DFT results

WSSe, isolated sheet, isotropic in-plane strain of +0.75% by GGA-PBEsol => mean distance to the nearest neighbour 2.448 Å, height between the outermost atoms 3.225 Å, shortest distance from W to its first shell of neighbours 2.410 Å, longest distance from W to its first shell of neighbours 2.523 Å
magnesium yttrium carbide (MgY2C2) in P-6m2, #187 by r²SCAN => density 4.091 g/cm³, mean distance to the nearest neighbour 2.330 Å, lattice constant a 3.772 Å, lattice constant c 7.449 Å, mean distance from the Y site to its 5 nearest neighbours 2.558 Å
iridium cobalt nickel silicide (IrCoNi2Si4) in Pm, #6, ε_biax = -1.2% in the (001) plane by GGA-PBEsol => lattice constant a 5.184 Å, lattice constant b 3.205 Å, lattice constant c 5.884 Å, density 8.168 g/cm³, mean distance to the nearest neighbour 2.285 Å, shortest distance from Si to its first shell of neighbours 2.239 Å
GaAlO3 in Cm, +1% biaxial strain in the (001) plane, other dimensions held by HSE06@PBE => calculated smallest direct gap 4.674 eV [experiment: GaAlO3 (alloy, R-3c): band gap = 6.45 eV (film, XPS energy-loss onset)]
PZT 50/50 in P4/mmm, #123 by GGA-PBE => lattice constant a 5.749 Å, lattice constant c 4.107 Å, density 7.945 g/cm³, mean distance to the nearest neighbour 2.174 Å, shortest distance from Ti to its first shell of neighbours 1.966 Å, longest distance from Ti to its first shell of neighbours 2.054 Å
Sn3SiGe2 in Imm2, #44, ε_biax = +2% in the (001) plane by GGA-PBE => volume 30.1 Å³ per atom
Cd3ZnTe2Se2 in Pm, -0.75% biaxial strain in the (001) plane by GGA-PBEsol => volume 29.1 Å³ per atom
Ga2AlSb3 in P3m1 by PET-MAD-S 1.6+D3(BJ) (machine-learned potential) => volume 28.6 Å³ per atom
cobalt nickel silicide (CoNi3Si8) in R-3m, #166, +2% uniaxial deformation along [100] by GFN1-xTB (tight binding) => energy relative to the unstrained cell -0.234 meV/atom, uniaxial stress, positive in tension -0.358 GPa
α-quartz silicon dioxide, +3% [1-100] uniaxial strain, lateral dimensions fixed by rigid-ion Morse (force field) => energy relative to the unstrained cell 3.107 meV/atom, uniaxial stress, positive in tension 2.654 GPa
phenacite-type germanium(IV) nitride by GGA-PBEsol => elastic constant C33 410.1 GPa, elastic constant C44 65.63 GPa
Ti2Ta2NbVC6 in Amm2, #38, -1.5% uniaxial deformation along [001] by CHGNet 0.3.0 (machine-learned potential) => energy relative to the unstrained cell 1.849 meV/atom, uniaxial stress, positive in tension -3.873 GPa
yttrium scandium nitride (Y3Sc4N7) in C2/m, #12 by GGA-PBEsol => volume 12.5 Å³ per atom
rock-salt germanium monoselenide by WC => volume 21.6 Å³ per atom [experiment: GeSe (Pnma): volume = 22.57 Å³/atom (diffraction)]
cubic BZO, 1.5 GPa by DFT-LDA => volume 14.2 Å³ per atom [experiment: BaZrO3 (Pm-3m) at ambient pressure: volume = 14.73 Å³/atom (diffraction)]
molybdenum(VI) oxide, isolated sheet, isotropic in-plane strain of -1.5% by HSE => ionization potential 9.45 eV
SnSi3O8 in C2, #5, ε_biax = -1.2% in the (001) plane by rigid-ion Morse (force field) => volume 14.4 Å³ per atom
Ni2PAs in C2/m, #12, ε_biax = +0.8% in the (100) plane by GGA-PBEsol => longest distance from Ni to its first shell of neighbours 2.644 Å, strain normal to the (100) plane -0.682 %
silver chromite in C2/m, #12, constrained to the NaCrO2 lattice by rSCAN (remark: doubtful) => mean electron effective mass 0.43 electron masses
scandium aluminum nitride (Sc4AlN5) in R-3m, #166 by SevenNet-l3i5 (machine-learned potential) => volume 10.9 Å³ per atom
potassium iron selenide (KFeSe2) in C2/c, #15, ε_biax = -3% in the (001) plane by GGA-PBE (remark: not the ground state) => density of states within about 0.2 eV of the Fermi level 0.436 states/eV per atom, spin polarisation near the Fermi level 41.61 %, largest spin moment on one atom 2.437 μB, energy relative to the unstrained cell 5.932 meV/atom, mean in-plane stress, positive in tension -1.144 GPa [experiment: unstrained KFeSe2 (C2/c): ordered moment = 3 μB (powder, for Fe, neutron diffraction)]
vanadium niobium molybdenum oxide (V2NbMoO8) in Cmmm, #65, -0.8% uniaxial deformation along [001] by GGA-PBEsol => lattice constant a 6.597 Å, lattice constant b 6.726 Å, lattice constant c 5.659 Å, density 5.538 g/cm³, mean distance to the nearest neighbour 1.939 Å, shortest distance from V to its first shell of neighbours 1.926 Å
2H-aluminium phosphide by DFT-LDA => lowest optical phonon at the zone centre (negative if imaginary) 100.2 cm⁻¹, mean electronic relative permittivity 8.408, long-wavelength refractive index (mean over directions) 2.900, birefringence (extraordinary less ordinary index) 0.064 [experiment: AlP (sphalerite, F-43m): electronic permittivity = 7.5 (derived from refractive index measurements); AlP (zincblende, F-43m): refractive index = 3 (300 K)]
cadmium mercury sulfide (CdHg5S6) in Pm, #6 by HSE03 => calculated band gap 0.40 eV